DFT results

compound; symmetry; system; functional; remark; result; measured
Ga7P2Sb5; R3m; -; PET-MAD-S 1.6+D3(BJ) (machine-learned potential); -; "elastic constant C44 30.84 GPa; Poisson's ratio (Hill average) 0.254; Vickers hardness (empirical estimate) 5.121 GPa; longitudinal speed of sound in a polycrystal 4.405 km/s; transverse speed of sound in a polycrystal 2.529 km/s; elastic Debye temperature 282.6 K"; -
ScInCu2O4; #164; superlattice with 1/1 periodicity; PBEsol+U; -; volume 13.1 Å³ per atom; -
Co2HfGa; #123; +3% isotropic strain within the (001) plane; DFT (PBEsol); -; lowest optical phonon at the zone centre (negative if imaginary) 115.2 cm⁻¹; -
InGa3P4; #156; -; HSE06 hybrid DFT; without LO-TO splitting; top optical phonon 388 cm⁻¹; -
SC16 GaAs; -; +1.5% isotropic strain within the (111) plane; bond-order (force field); -; lowest optical phonon at the zone centre (negative if imaginary) 61.18 cm⁻¹; -
MnFe2Pd; #139; -; MACE-MPA-0 (machine-learned potential); "not the ground state; doubtful: it relaxed to a cell whose proportions differ from the given one's by over 8%"; "elastic constant C44 99.00 GPa; Poisson's ratio (Hill average) 0.272; longitudinal speed of sound in a polycrystal 5.329 km/s; transverse speed of sound in a polycrystal 2.984 km/s; elastic Debye temperature 420.5 K"; -
LiO; P-6m2; -; DD-r²SCANH; -; calculated smallest direct gap 7.248 eV; LiO (P63/mmc): optical gap 3.0 eV (powder, 295 K, UV/Vis diffuse reflectance)
In2S2Te; I41md; -; TASK; -; hole mass (harmonic mean over directions) 2.662 m_e; -
LuAt3; #63; -; mTASK; -; calculated smallest direct gap 3.388 eV; -
LuY2N3; #44; -; SevenNet-0+D3(BJ) (machine-learned potential); -; lowest optical phonon at the zone centre (negative if imaginary) 111.8 cm⁻¹; -
LaPtBiO6; #149; -; OFR2; -; energy of formation -1.64 eV per atom; -
HfIn3N4; #221; -; PET-OMAD-S (machine-learned potential); -; volume 12.5 Å³ per atom; -
Cu2MgSiTe4; #121; -; HSE06 hybrid DFT; doubtful: it includes the strain energy of another functional's geometry; energy of formation -0.41 eV per atom; -
Ba2ZrSnO6; Fm-3m; -; r2SCAN meta-GGA; -; "lattice constant a 8.331 Å; density 6.668 g/cm³; mean distance to the nearest neighbour 2.248 Å; shortest distance from Sn to its first shell of neighbours 2.071 Å; longest distance from Sn to its first shell of neighbours 2.071 Å"; -
chalcopyrite AgGaS2; I-42d; +1.5% uniaxial strain along [001]; DFT (PBEsol); doubtful; "mean electronic relative permittivity 7.643; long-wavelength refractive index (mean over directions) 2.764"; "unstrained AgGaS2 (I-42d): electronic permittivity 5.7 (optical reflectivity); unstrained AgGaS2 (chalcopyrite, I-42d): refractive index 2.32"
Ta3Mn2Fe; P4/mmm; -; HSE06 hybrid DFT; doubtful: the cell isn't fully relaxed; "density of states within about 0.2 eV of the Fermi level 0.328 states/eV per atom; spin polarisation near the Fermi level 48.51 %; largest spin moment on one atom 2.066 μB"; -
W5Mo3; #6; -; MACE-MPA-0 (machine-learned potential); without LO-TO splitting; top optical phonon 206 cm⁻¹; -
Zr2Ti3Ir; #166; -; revTPSS; -; calculated band gap 0.00 eV; -
GeO; Pca21; -; rVV10; -; volume 16.9 Å³ per atom; -
BeInAlS4; #82; -; r2SCAN meta-GGA; -; "density 3.156 g/cm³; mean distance to the nearest neighbour 2.191 Å; lattice constant a 5.402 Å; lattice constant c 10.06 Å; mean distance from S to its 3 nearest neighbours 2.286 Å"; -
CdZn4Se4Te; #160; +1.6% isotropic strain within the (11-20) plane; HSE06 hybrid DFT; -; volume 25.9 Å³ per atom; -
SnGe3; #115; -; DFT-LDA; -; density of states within about 0.2 eV of the Fermi level 0.067 states/eV per atom; -
SnSiS2Se2; #5; -; DFT (PBEsol); -; static permittivity 10.0; -
BaLaS2F; #129; +1% isotropic strain within the (100) plane; revPBE0; -; volume 27.0 Å³ per atom; -